Calculated properties

1. monoclinic Pd2TaHf3Si4 (Cm, no. 8): r²SCAN formation enthalpy -0.82 eV atom⁻¹
2. anticotunnite Li2O: LC-ωPBE calculated E_g 13.23 eV [lab value: Li2O (Fm-3m): band gap = 8.0 eV]
3. tetragonal In2Ir (P4/mmm, no. 123): optB88-vdW DOS within ~0.2 eV of E_F 0.286 states/eV per atom, average v_F 8.056 10⁵ m/s
4. tetragonal Al6GaP7 (I-4m2, no. 119): r²SCAN volume 20.5 Å³/atom